Simulation summary

| Compound | Symmetry | measured | Method | Result |
|---|---|---|---|---|
| RhTe4 | P21/c | - | r2SCAN+rVV10 | total magnetic moment per atom 0.0 μB per atom |
| NaInF4 | I41/amd | - | HSE06 | calculated band-gap energy 6.0 eV |
| NaV2O4 | C2/m | NaV2O4 (C2/c): volume = 11.58 Å³/atom (293 K, diffraction) | GGA-PBE | V/N 12 Å³/atom |
| NaBiMn2O6 | R3 | - | r2SCAN+rVV10 | density 6.25 g/cm^3; decomposition energy (negative if stable) 37 meV per atom; E_coh 4.65 eV/atom |